Formula	Symmetry	expt.	Functional	Remark	Result
Hf2SnC MAX phase	P63/mmc	-	BLYP	-	elastic stiffness c33 225 GPa; elastic stiffness c44 75.8 GPa; elastic stiffness c66 75.6 GPa
zircon-type YVO4	-	a = 7.105, c = 6.29 Å (wakefieldite)	optB86b-vdW	-	unit cell dimension a 7.135 Å; cell length c 6.288 Å
zinc-blende AlAs	F-43m	a = 5.66 Å (cubic, single crystal, 300 K)	revPBE	-	unit cell dimension a 5.760 Å
CoPS3	C2/m	-	DFT-r2SCAN	in its own antiferromagnetic order	magnetic moment per atom 0.00 Bohr magnetons per atom
MgTa2O6	P42/mnm	-	revPBE+D3	-	formation energy per atom -2.79 eV atom⁻¹
YAg2	I4/mmm	-	DFT-PBE	-	volume per atom 21.7 A^3/atom
tetragonal TiBe12	-	bulk modulus 136 GPa (ceramic, ultrasonic velocity)	r2SCAN, Reuss's bound at 300 K	-	bulk modulus 122 GPa
LiSrBO3	P21/c	-	DFT-HSE06	-	formation energy per atom -2.73 eV atom⁻¹
tetragonal CsAuI3 perovskite	-	volume 41.49 Å³/atom (297 K, diffraction)	HSEsol	-	volume per atom 40.7 A^3/atom
chalcopyrite TlCuSe2	-	-	DFT-HSE06	-	calculated electronic band gap 0.00 eV
sinoite (Si2ON2)	-	shear modulus 92 GPa (ceramic, hot-pressed), Young's modulus 220 GPa (ceramic, hot-pressed), Poisson's ratio 0.2 (polycrystal, 100% dense, ultrasonic pulse-echo overlap and resonance)	vdW-DF-cx	-	G_iso 91.6 GPa; polycrystalline elastic modulus E 215 GPa; isotropic Poisson ratio ν 0.175; elastic stiffness c11 272 GPa; elastic stiffness c12 54.4 GPa; elastic stiffness c13 37.0 GPa
L12 FePt3	Pm-3m	formation enthalpy -82.6 kJ/mol (give or take 0.024)	DFT-PBE	-	formation energy per atom -0.22 eV atom⁻¹